compound & space group & case & functional & remark & result & experiment \\
\hline
ErZnAsO & P4/nmm, No. 129 & - & HSE06 & 4f levels left out & computed least direct gap 1.78 eV & - \\
ZrTi$_2$Sb(211) surface & P4$_2$/mmc, No. 131 & - & r²SCAN & - & surface energy 1.37 J/m² & - \\
ZnMnSn$_2$O$_6$ & R3, No. 146 & - & r2SCAN+U & - & largest atomic moment 4.20 μB; magnetisation 0.00 T; lead of parallel spins over the best other order -1 meV per magnetic atom & - \\
Ta$_3$BN$_2$ & Immm, No. 71 & temperature: 300 & PET-MAD, anharmonic (SCPH), on a structure that the potential relaxed and DFT didn't & - & lowest static frequency in the superlattice at 300 K by SCPH in a learned potential 43 cm⁻¹; static frequency of the softest mode that doubles the cell at 300 K by SCPH in a learned potential 60 cm⁻¹; anharmonicity σ, with zero-point motion, at 300 K by SCPH in a learned potential 0.24; vibrational free energy at 300 K by SCPH in a learned potential 24.5 meV per atom; temperature from which it is stable by SCPH in a learned potential 0.0 K; anharmonicity σ, without zero-point motion, at 300 K by SCPH in a learned potential 0.24 & - \\
corundum-type Mg$_4$Ta$_2$O$_9$ & - & element: Mg & r2SCAN, harmonic & - & lowest optical phonon at Γ (negative if imaginary) by r2SCAN 77 cm⁻¹; highest phonon at Γ without the LO shift by r2SCAN 818 cm⁻¹; lowest phonon among the waves that double the cell (negative if imaginary) by r2SCAN 41 cm⁻¹; most imaginary phonon (negative, or 0 if there is none) by r2SCAN 0 cm⁻¹; top of the phonon spectrum by r2SCAN 818 cm⁻¹; mean phonon frequency by r2SCAN 391 cm⁻¹ & highest zone-centre phonon 823 cm⁻¹ (powder, 84 K, Raman scattering) \\
CuAlSeS & Cc, No. 9 & temperature: 600, bands: hse06, carriers: holes, doping: 19 & perturbation theory (r2SCAN) & - & electronic permittivity, as AMSET was given it 6.5 & - \\
PtGeS & Pca2$_1$, No. 29 & - & HSE06 & - & computed least direct gap 2.00 eV; computed band gap with spin-orbit coupling 1.45 eV; density 9.83 g/cm³; energy above competing phases -172 meV/atom & - \\
ordered NiGe$_{0.5}$Si$_{0.5}$ & P2$_1$/m, No. 11 & - & r²SCAN & - & bulk modulus 163 GPa & - \\